Simulation summary

Mg4Se3S in R3m / r2SCAN+rVV10 / lattice thermal conductivity along a at 300 K by the Boltzmann equation in r2SCAN: 18.15 W/(m K) / lattice thermal conductivity along b at 300 K by the Boltzmann equation in r2SCAN: 18.15 W/(m K) / lattice thermal conductivity along c at 300 K by the Boltzmann equation in r2SCAN: 12.17 W/(m K) / free path beyond which half of the heat is carried at 300 K by the Boltzmann equation in r2SCAN: 72.2 nm / mean lattice thermal conductivity with one isotope of each element at 300 K by the Boltzmann equation in r2SCAN: 17.27 W/(m K) / share of the heat-carrying phonons' scattering that is by four-phonon collisions at 300 K by the Boltzmann equation in r2SCAN: 14.3 %
fluorite europous fluoride / DFT (r2SCAN) (remark: without scattering by electrons or spins) / lattice thermal conductivity along a at 300 K by the Boltzmann equation in r2SCAN: 6.11 W/(m K) / lattice thermal conductivity along b at 300 K by the Boltzmann equation in r2SCAN: 6.11 W/(m K) / lattice thermal conductivity along c at 300 K by the Boltzmann equation in r2SCAN: 6.11 W/(m K) / mean lattice thermal conductivity with one isotope of each element at 300 K by the Boltzmann equation in r2SCAN: 6.11 W/(m K) / lattice thermal conductivity in its best direction at 300 K by the Boltzmann equation in r2SCAN: 6.11 W/(m K)
Zr2TiO6 in P42/mnm / DFT (r2SCAN) / lattice thermal conductivity along a at 300 K by the Boltzmann equation in r2SCAN: 4.41 W/(m K) / lattice thermal conductivity along b at 300 K by the Boltzmann equation in r2SCAN: 4.41 W/(m K) / lattice thermal conductivity along c at 300 K by the Boltzmann equation in r2SCAN: 5.13 W/(m K) / free path beyond which half of the heat is carried at 300 K by the Boltzmann equation in r2SCAN: 5.7 nm / mean lattice thermal conductivity with one isotope of each element at 300 K by the Boltzmann equation in r2SCAN: 4.71 W/(m K) / share of the heat-carrying phonons' scattering that is by four-phonon collisions at 300 K by the Boltzmann equation in r2SCAN: 16.5 %
Bi2Fe4O9 in Pbam / DFT (r2SCAN) (remark: without scattering by spins) / lattice thermal conductivity along a at 300 K by the Boltzmann equation in r2SCAN: 3.15 W/(m K) / lattice thermal conductivity along b at 300 K by the Boltzmann equation in r2SCAN: 3.73 W/(m K) / lattice thermal conductivity along c at 300 K by the Boltzmann equation in r2SCAN: 3.84 W/(m K) / mean lattice thermal conductivity with one isotope of each element at 300 K by the Boltzmann equation in r2SCAN: 3.59 W/(m K) / lattice thermal conductivity in its best direction at 300 K by the Boltzmann equation in r2SCAN: 3.84 W/(m K)
arsenic(III) selenide in P21/c / r2SCAN+rVV10 / lattice thermal conductivity along a at 300 K by the Boltzmann equation in r2SCAN: 1.75 W/(m K) / lattice thermal conductivity along b at 300 K by the Boltzmann equation in r2SCAN: 0.69 W/(m K) / lattice thermal conductivity along c at 300 K by the Boltzmann equation in r2SCAN: 3.17 W/(m K) / free path beyond which half of the heat is carried at 300 K by the Boltzmann equation in r2SCAN: 18.2 nm / mean lattice thermal conductivity with one isotope of each element at 300 K by the Boltzmann equation in r2SCAN: 1.93 W/(m K) / share of the heat-carrying phonons' scattering that is by four-phonon collisions at 300 K by the Boltzmann equation in r2SCAN: 8.6 % [expt.: As2Se3 (phase not stated): thermal conductivity = 1.4 W/(m K) (polycrystal, 300 K, approximate value)]
Sc2SeS2 in Immm / DFT (r2SCAN) / lattice thermal conductivity along a at 300 K by the Boltzmann equation in r2SCAN: 12.89 W/(m K) / lattice thermal conductivity along b at 300 K by the Boltzmann equation in r2SCAN: 9.84 W/(m K) / lattice thermal conductivity along c at 300 K by the Boltzmann equation in r2SCAN: 7.62 W/(m K) / free path beyond which half of the heat is carried at 300 K by the Boltzmann equation in r2SCAN: 37.7 nm / mean lattice thermal conductivity with one isotope of each element at 300 K by the Boltzmann equation in r2SCAN: 10.28 W/(m K) / share of the heat-carrying phonons' scattering that is by four-phonon collisions at 300 K by the Boltzmann equation in r2SCAN: 12.7 %
boron subarsenide in R-3m / DFT (r2SCAN) / lattice thermal conductivity along a at 300 K by the Boltzmann equation in r2SCAN: 147.90 W/(m K) / lattice thermal conductivity along b at 300 K by the Boltzmann equation in r2SCAN: 147.90 W/(m K) / lattice thermal conductivity along c at 300 K by the Boltzmann equation in r2SCAN: 121.77 W/(m K) / free path beyond which half of the heat is carried at 300 K by the Boltzmann equation in r2SCAN: 546.3 nm / mean lattice thermal conductivity with one isotope of each element at 300 K by the Boltzmann equation in r2SCAN: 150.35 W/(m K) / share of the heat-carrying phonons' scattering that is by four-phonon collisions at 300 K by the Boltzmann equation in r2SCAN: 1.0 % [expt.: thermal conductivity = 1.2 W/(cm K) (single crystal, 298 K), thermal conductivity = 1.2 W/(cm K) (rhombohedral)]
Si2Te in Cmcm / r2SCAN+D4 (remark: without scattering by electrons) / lattice thermal conductivity along a at 300 K by the Boltzmann equation in r2SCAN: 26.61 W/(m K) / lattice thermal conductivity along b at 300 K by the Boltzmann equation in r2SCAN: 1.15 W/(m K) / lattice thermal conductivity along c at 300 K by the Boltzmann equation in r2SCAN: 19.06 W/(m K) / mean lattice thermal conductivity with one isotope of each element at 300 K by the Boltzmann equation in r2SCAN: 16.96 W/(m K) / lattice thermal conductivity in its best direction at 300 K by the Boltzmann equation in r2SCAN: 26.61 W/(m K)
Ba2Si in Pnma / DFT (r2SCAN) / lattice thermal conductivity along a at 300 K by the Boltzmann equation in r2SCAN: 1.02 W/(m K) / lattice thermal conductivity along b at 300 K by the Boltzmann equation in r2SCAN: 1.09 W/(m K) / lattice thermal conductivity along c at 300 K by the Boltzmann equation in r2SCAN: 1.05 W/(m K) / free path beyond which half of the heat is carried at 300 K by the Boltzmann equation in r2SCAN: 12.3 nm / mean lattice thermal conductivity with one isotope of each element at 300 K by the Boltzmann equation in r2SCAN: 1.06 W/(m K) / share of the heat-carrying phonons' scattering that is by four-phonon collisions at 300 K by the Boltzmann equation in r2SCAN: 10.4 %
TbZnSbO in P4/nmm / DFT (r2SCAN) / lattice thermal conductivity along a at 300 K by the Boltzmann equation in r2SCAN: 3.26 W/(m K) / lattice thermal conductivity along b at 300 K by the Boltzmann equation in r2SCAN: 3.26 W/(m K) / lattice thermal conductivity along c at 300 K by the Boltzmann equation in r2SCAN: 1.53 W/(m K) / free path beyond which half of the heat is carried at 300 K by the Boltzmann equation in r2SCAN: 6.5 nm / mean lattice thermal conductivity with one isotope of each element at 300 K by the Boltzmann equation in r2SCAN: 2.69 W/(m K) / share of the heat-carrying phonons' scattering that is by four-phonon collisions at 300 K by the Boltzmann equation in r2SCAN: 14.1 %
γ-YDS / DFT (r2SCAN) / lattice thermal conductivity along a at 300 K by the Boltzmann equation in r2SCAN: 5.61 W/(m K) / lattice thermal conductivity along b at 300 K by the Boltzmann equation in r2SCAN: 5.71 W/(m K) / lattice thermal conductivity along c at 300 K by the Boltzmann equation in r2SCAN: 6.18 W/(m K) / free path beyond which half of the heat is carried at 300 K by the Boltzmann equation in r2SCAN: 36.3 nm / mean lattice thermal conductivity with one isotope of each element at 300 K by the Boltzmann equation in r2SCAN: 5.88 W/(m K) / share of the heat-carrying phonons' scattering that is by four-phonon collisions at 300 K by the Boltzmann equation in r2SCAN: 12.6 % [expt.: Y2Si2O7 (C2/m): thermal conductivity = 6.3 W/(m K) (polycrystal, 295 K, steady-state thermoreflectance)]
Y4SeS5 in C2/m / DFT (r2SCAN) / lattice thermal conductivity along a at 300 K by the Boltzmann equation in r2SCAN: 3.44 W/(m K) / lattice thermal conductivity along b at 300 K by the Boltzmann equation in r2SCAN: 6.61 W/(m K) / lattice thermal conductivity along c at 300 K by the Boltzmann equation in r2SCAN: 1.97 W/(m K) / free path beyond which half of the heat is carried at 300 K by the Boltzmann equation in r2SCAN: 23.8 nm / mean lattice thermal conductivity with one isotope of each element at 300 K by the Boltzmann equation in r2SCAN: 3.90 W/(m K) / share of the heat-carrying phonons' scattering that is by four-phonon collisions at 300 K by the Boltzmann equation in r2SCAN: 6.4 %
barium tantalum gallium silicate in P321 / DFT (r2SCAN) / lattice thermal conductivity along a at 300 K by the Boltzmann equation in r2SCAN: 2.52 W/(m K) / lattice thermal conductivity along b at 300 K by the Boltzmann equation in r2SCAN: 2.52 W/(m K) / lattice thermal conductivity along c at 300 K by the Boltzmann equation in r2SCAN: 3.79 W/(m K) / free path beyond which half of the heat is carried at 300 K by the Boltzmann equation in r2SCAN: 48.0 nm / mean lattice thermal conductivity with one isotope of each element at 300 K by the Boltzmann equation in r2SCAN: 2.96 W/(m K) / share of the heat-carrying phonons' scattering that is by four-phonon collisions at 300 K by the Boltzmann equation in r2SCAN: 7.0 %
BaLa2ZnO5 in I4/mcm / DFT (r2SCAN) / lattice thermal conductivity along a at 300 K by the Boltzmann equation in r2SCAN: 2.38 W/(m K) / lattice thermal conductivity along b at 300 K by the Boltzmann equation in r2SCAN: 2.38 W/(m K) / lattice thermal conductivity along c at 300 K by the Boltzmann equation in r2SCAN: 2.77 W/(m K) / free path beyond which half of the heat is carried at 300 K by the Boltzmann equation in r2SCAN: 15.2 nm / mean lattice thermal conductivity with one isotope of each element at 300 K by the Boltzmann equation in r2SCAN: 2.51 W/(m K) / share of the heat-carrying phonons' scattering that is by four-phonon collisions at 300 K by the Boltzmann equation in r2SCAN: 11.1 %
MgMn2Sb2 in P-3m1 / DFT (r2SCAN) (remark: without scattering by spins) / lattice thermal conductivity along a at 300 K by the Boltzmann equation in r2SCAN: 1.63 W/(m K) / lattice thermal conductivity along b at 300 K by the Boltzmann equation in r2SCAN: 1.63 W/(m K) / lattice thermal conductivity along c at 300 K by the Boltzmann equation in r2SCAN: 1.41 W/(m K) / mean lattice thermal conductivity with one isotope of each element at 300 K by the Boltzmann equation in r2SCAN: 1.56 W/(m K) / lattice thermal conductivity in its best direction at 300 K by the Boltzmann equation in r2SCAN: 1.63 W/(m K)
CdGaSbTe in R3m / r2SCAN+rVV10 / lattice thermal conductivity along a at 300 K by the Boltzmann equation in r2SCAN: 7.38 W/(m K) / lattice thermal conductivity along b at 300 K by the Boltzmann equation in r2SCAN: 7.38 W/(m K) / lattice thermal conductivity along c at 300 K by the Boltzmann equation in r2SCAN: 5.85 W/(m K) / free path beyond which half of the heat is carried at 300 K by the Boltzmann equation in r2SCAN: 52.2 nm / mean lattice thermal conductivity with one isotope of each element at 300 K by the Boltzmann equation in r2SCAN: 7.00 W/(m K) / share of the heat-carrying phonons' scattering that is by four-phonon collisions at 300 K by the Boltzmann equation in r2SCAN: 21.0 %
α-germanium(II) selenide / r2SCAN+rVV10 / lattice thermal conductivity along a at 300 K by the Boltzmann equation in r2SCAN: 1.40 W/(m K) / lattice thermal conductivity along b at 300 K by the Boltzmann equation in r2SCAN: 8.93 W/(m K) / lattice thermal conductivity along c at 300 K by the Boltzmann equation in r2SCAN: 3.67 W/(m K) / free path beyond which half of the heat is carried at 300 K by the Boltzmann equation in r2SCAN: 24.0 nm / mean lattice thermal conductivity with one isotope of each element at 300 K by the Boltzmann equation in r2SCAN: 4.90 W/(m K) / share of the heat-carrying phonons' scattering that is by four-phonon collisions at 300 K by the Boltzmann equation in r2SCAN: 12.0 % [expt.: thermal conductivity = 2.2 W/(m K) (polycrystal, 300 K), thermal conductivity = 1.57 W/(m K) (polycrystal, 94% dense, 300 K, laser flash)]
beta-Li2TiO3 in C2/c / DFT (r2SCAN) / lattice thermal conductivity along a at 300 K by the Boltzmann equation in r2SCAN: 3.11 W/(m K) / lattice thermal conductivity along b at 300 K by the Boltzmann equation in r2SCAN: 3.48 W/(m K) / lattice thermal conductivity along c at 300 K by the Boltzmann equation in r2SCAN: 2.30 W/(m K) / free path beyond which half of the heat is carried at 300 K by the Boltzmann equation in r2SCAN: 7.5 nm / mean lattice thermal conductivity with one isotope of each element at 300 K by the Boltzmann equation in r2SCAN: 2.99 W/(m K) / share of the heat-carrying phonons' scattering that is by four-phonon collisions at 300 K by the Boltzmann equation in r2SCAN: 23.7 % [expt.: thermal conductivity = 3 W/(m K) (polycrystal, 300 K, laser flash diffusivity and heat capacity)]
GaSn2Sb in I-42d / r2SCAN+rVV10 (remark: without scattering by electrons; metallic, and in good metals electrons carry most of the heat; the lattice part leaves out scattering by electrons, so may be too high) / lattice thermal conductivity along a at 300 K by the Boltzmann equation in r2SCAN: 12.58 W/(m K) / lattice thermal conductivity along b at 300 K by the Boltzmann equation in r2SCAN: 12.58 W/(m K) / lattice thermal conductivity along c at 300 K by the Boltzmann equation in r2SCAN: 11.63 W/(m K) / mean lattice thermal conductivity with one isotope of each element at 300 K by the Boltzmann equation in r2SCAN: 12.54 W/(m K) / lattice thermal conductivity in its best direction at 300 K by the Boltzmann equation in r2SCAN: 12.58 W/(m K)
FeRh2Se4 in C2/m / DFT (r2SCAN) (remark: without scattering by spins) / lattice thermal conductivity along a at 300 K by the Boltzmann equation in r2SCAN: 1.74 W/(m K) / lattice thermal conductivity along b at 300 K by the Boltzmann equation in r2SCAN: 4.04 W/(m K) / lattice thermal conductivity along c at 300 K by the Boltzmann equation in r2SCAN: 3.41 W/(m K) / mean lattice thermal conductivity with one isotope of each element at 300 K by the Boltzmann equation in r2SCAN: 2.98 W/(m K) / lattice thermal conductivity in its best direction at 300 K by the Boltzmann equation in r2SCAN: 4.04 W/(m K)
BaGa2As2 in P21/c / DFT (r2SCAN) / lattice thermal conductivity along a at 300 K by the Boltzmann equation in r2SCAN: 1.92 W/(m K) / lattice thermal conductivity along b at 300 K by the Boltzmann equation in r2SCAN: 2.05 W/(m K) / lattice thermal conductivity along c at 300 K by the Boltzmann equation in r2SCAN: 2.56 W/(m K) / free path beyond which half of the heat is carried at 300 K by the Boltzmann equation in r2SCAN: 31.1 nm / mean lattice thermal conductivity with one isotope of each element at 300 K by the Boltzmann equation in r2SCAN: 2.13 W/(m K) / share of the heat-carrying phonons' scattering that is by four-phonon collisions at 300 K by the Boltzmann equation in r2SCAN: 5.0 %
Mg2ZnSe2S in Cmc21 / DFT (r2SCAN) / lattice thermal conductivity along a at 300 K by the Boltzmann equation in r2SCAN: 9.84 W/(m K) / lattice thermal conductivity along b at 300 K by the Boltzmann equation in r2SCAN: 10.83 W/(m K) / lattice thermal conductivity along c at 300 K by the Boltzmann equation in r2SCAN: 11.17 W/(m K) / free path beyond which half of the heat is carried at 300 K by the Boltzmann equation in r2SCAN: 143.5 nm / mean lattice thermal conductivity with one isotope of each element at 300 K by the Boltzmann equation in r2SCAN: 11.03 W/(m K) / share of the heat-carrying phonons' scattering that is by four-phonon collisions at 300 K by the Boltzmann equation in r2SCAN: 10.8 %
CdZnGe2As4 in I-4 / r2SCAN+rVV10 / lattice thermal conductivity along a at 300 K by the Boltzmann equation in r2SCAN: 9.93 W/(m K) / lattice thermal conductivity along b at 300 K by the Boltzmann equation in r2SCAN: 9.93 W/(m K) / lattice thermal conductivity along c at 300 K by the Boltzmann equation in r2SCAN: 10.10 W/(m K) / free path beyond which half of the heat is carried at 300 K by the Boltzmann equation in r2SCAN: 224.2 nm / mean lattice thermal conductivity with one isotope of each element at 300 K by the Boltzmann equation in r2SCAN: 10.16 W/(m K) / share of the heat-carrying phonons' scattering that is by four-phonon collisions at 300 K by the Boltzmann equation in r2SCAN: 11.0 %
Cd3BeS4 in I-42m / DFT (r2SCAN) / lattice thermal conductivity along a at 300 K by the Boltzmann equation in r2SCAN: 6.72 W/(m K) / lattice thermal conductivity along b at 300 K by the Boltzmann equation in r2SCAN: 6.72 W/(m K) / lattice thermal conductivity along c at 300 K by the Boltzmann equation in r2SCAN: 5.90 W/(m K) / free path beyond which half of the heat is carried at 300 K by the Boltzmann equation in r2SCAN: 141.9 nm / mean lattice thermal conductivity with one isotope of each element at 300 K by the Boltzmann equation in r2SCAN: 6.64 W/(m K) / share of the heat-carrying phonons' scattering that is by four-phonon collisions at 300 K by the Boltzmann equation in r2SCAN: 14.5 %